Calculated properties

[MACE-MPA-0 (machine-learned potential)] YbSi (space group Cmcm): lowest zone-center optical phonon frequency (negative if imaginary) = 69.56 cm⁻¹
[EAM (force field)] TiTaWCo9 (space group P4mm): lowest zone-center optical phonon frequency (negative if imaginary) = 85.57 cm⁻¹
[MACE-MPA-0+D3(BJ) (machine-learned potential)] yttrium gallium aluminum nitride Y2Ga2AlN5 (space group R-3m): lowest zone-center optical phonon frequency (negative if imaginary) = -108.7 cm⁻¹
[PBEsol] half-Heusler yttrium platinum bismuthide, +0.8% strain applied along the [001] axis: lowest zone-center optical phonon frequency (negative if imaginary) = 114.6 cm⁻¹
[PBEsol] Si2N2O (disilicon dinitride oxide) (space group Cmc2_1), -3% biaxial strain parallel to (001), zero out-of-plane strain: lowest zone-center optical phonon frequency (negative if imaginary) = 201.3 cm⁻¹, one-third of the trace of the high-frequency dielectric tensor = 3.465, long-wavelength index of refraction (isotropic average) = 1.861; vs experiment: unstrained Si2N2O (Cmc21): refractive index = 1.74 (at 589 nm, least principal value)
[EAM (force field)] hcp gold, -1.6% biaxial strain parallel to (11-20): lowest zone-center optical phonon frequency (negative if imaginary) = 45.67 cm⁻¹
[MACE-MPA-0 (machine-learned potential)] antifluorite lithium selenide (space group Fm-3m): lowest zone-center optical phonon frequency (negative if imaginary) = 274.3 cm⁻¹
[PET-OMAD-S (machine-learned potential)] Mg4HfSnSi2N8 (space group P1): lowest zone-center optical phonon frequency (negative if imaginary) = 140.7 cm⁻¹
[PET-MAD-S 1.6 (machine-learned potential)] half-Heusler MgAuSn (space group F-43m), under 3 GPa: lowest zone-center optical phonon frequency (negative if imaginary) = 142.9 cm⁻¹
[LDA] CuAu-I ordered InGaAs2 (space group P-4m2): lowest zone-center optical phonon frequency (negative if imaginary) = 60.44 cm⁻¹
[PET-OMAD-S (machine-learned potential)] Zn3SeTe2 (space group P3m1): lowest zone-center optical phonon frequency (negative if imaginary) = 38.72 cm⁻¹
[PBE] ZrO2 (zirconia) (space group Pbcn): lowest zone-center optical phonon frequency (negative if imaginary) = 123.7 cm⁻¹, one-third of the trace of the high-frequency dielectric tensor = 5.082, long-wavelength index of refraction (isotropic average) = 2.254; vs experiment: ZrO2 (phase not stated): electronic permittivity = 4.8 (from refractive index squared), refractive index = 2.1 (at 633 nm)
[SevenNet-l3i5 (machine-learned potential)] Al2AsSb (space group P3m1): lowest zone-center optical phonon frequency (negative if imaginary) = 65.36 cm⁻¹
[PBEsol] InAlN2 (space group Cm), -0.8% biaxial strain in the (001) plane: lowest zone-center optical phonon frequency (negative if imaginary) = 87.60 cm⁻¹
[optB86b-vdW] antiperovskite Ca3SnO, +1.5% biaxial strain parallel to (001), zero out-of-plane strain: lowest zone-center optical phonon frequency (negative if imaginary) = 107.8 cm⁻¹
[PBEsol] gallium aluminum nitride GaAl3N4 (space group Cm): lowest zone-center optical phonon frequency (negative if imaginary) = 182.4 cm⁻¹, one-third of the trace of the high-frequency dielectric tensor = 4.838, long-wavelength index of refraction (isotropic average) = 2.200